DFT-PBEsol run on SbGa3N2As2 (P3m1) (remark: without LO-TO splitting) finished: highest-frequency Γ mode without LO–TO splitting = 656 cm⁻¹
DFT (LDA) run on krypton (Pm3̄n) (remark: without LO-TO splitting) finished: highest-frequency Γ mode without LO–TO splitting = 100 cm⁻¹
vdW-DF3-opt1 run on NiAs-type niobium(II) sulfide, -1.5% biaxial strain in the (10-10) plane (remark: without LO-TO splitting) finished: highest-frequency Γ mode without LO–TO splitting = 402 cm⁻¹
DFT-r2SCAN run on Ni3In2Ge (P6/mmm) (remark: without LO-TO splitting) finished: highest-frequency Γ mode without LO–TO splitting = 303 cm⁻¹
DFT-PBEsol run on ScIr₂In (P4/mmm) (remark: without LO-TO splitting) finished: highest-frequency Γ mode without LO–TO splitting = 249 cm⁻¹
PET-OMat-S (machine-learned potential) run on LaZn₂GaAl (Imm2) (remark: without LO-TO splitting) finished: highest-frequency Γ mode without LO–TO splitting = 255 cm⁻¹
DFT-r2SCAN run on CoNi2Al (R-3m) (remark: without LO-TO splitting) finished: highest-frequency Γ mode without LO–TO splitting = 353 cm⁻¹
DFT-PBEsol run on CaWO4 (I41/a), +2.25% shear strain between [001] and [110] (remark: without LO-TO splitting) finished: highest-frequency Γ mode without LO–TO splitting = 906 cm⁻¹ [experimental value: unstrained CaWO4 (I41/a): highest zone-centre phonon = 910 cm⁻¹ (spontaneous Raman)]
SOGGA11 run on silver orthothiophosphate (P4̄3m), +1.5% biaxial strain in the (111) plane (remark: without LO-TO splitting) finished: highest-frequency Γ mode without LO–TO splitting = 438 cm⁻¹
PET-OMat-S (machine-learned potential) run on Ta₅VC₆ (P3̄m1) (remark: without LO-TO splitting) finished: highest-frequency Γ mode without LO–TO splitting = 661 cm⁻¹
MACE-MPA-0+D3(BJ) (machine-learned potential) run on Hf₂Sn₃S₁₀ (P3̄m1) (remark: without LO-TO splitting) finished: highest-frequency Γ mode without LO–TO splitting = 351 cm⁻¹
DFT-PBEsol run on HfSe (I41md), on the lattice of HfS (remark: without LO-TO splitting) finished: highest-frequency Γ mode without LO–TO splitting = 285 cm⁻¹